ordered HTa0.5Nb0.5Se3 (No. 225), at 4 gigapascals by WC -> calculated energy gap 0.00 eV
Na2MnGeO5 (No. 129) by PBE+U -> formation energy from the elements -1.96 eV per atom
Ag2Cr3BiO8 (R-3m) by PBE+U -> net magnetic moment μ 0.56 Bohr magnetons per atom
Bi2AlFeO6 (No. 38) by WC -> harmonic average of the effective mass of holes over crystal directions 2.768 m_e, maximum site-projected spin moment 3.812 μB
GeZr3O8 (No. 166) by SevenNet-0 (machine-learned potential) -> lowest zone-centre optic mode frequency (negative when imaginary) -172.4 cm^-1
YScIn2N4 (No. 47), Pmm2 configuration, 62% heteroatomic pairs by PET-OMat-S (machine-learned potential) -> mean atomic volume 13.2 Å³/atom
PbAl2ZrO6 (I-42m), at 10 GPa by CHGNet 0.3.0+D3(BJ) (machine-learned potential) -> mean atomic volume 10.0 Å³/atom
ZrO2 (P42/nmc), +2% uniaxial strain along [001], other dimensions held by rigid-ion Morse (force field) (remark: doubtful; without LO-TO splitting) -> highest phonon wavenumber at q = 0 (without LO–TO splitting) 709 cm^-1 [experiment: unstrained ZrO2 (tetragonal, P42/nmc): highest zone-centre phonon 648 cm⁻¹ (powder, Raman spectroscopy)]
TiFe2C (Fm-3m) by MACE-MPA-0 (machine-learned potential) (remark: without LO-TO splitting) -> highest phonon wavenumber at q = 0 (without LO–TO splitting) 296 cm^-1
WS2, sheet, +1% biaxial strain in its plane by GFN1-xTB (tight binding) -> strain-induced change in total energy 2.538 meV/atom, mean normal membrane stress (tension positive) 1.340 N/m
CoGe (No. 164) by r2SCAN -> net magnetic moment μ 0.84 Bohr magnetons per atom
Co3Sn2S2 (R-3m) by PBEsol -> electronic density of states near the Fermi level (within about 0.2 eV) 0.482 states/eV per atom, near-EF spin polarization 40.31 %, maximum site-projected spin moment 0.325 μB [experiment: ordered moment 0.3 μB (rhombohedral shandite, for Co, earlier transport measurements as cited)]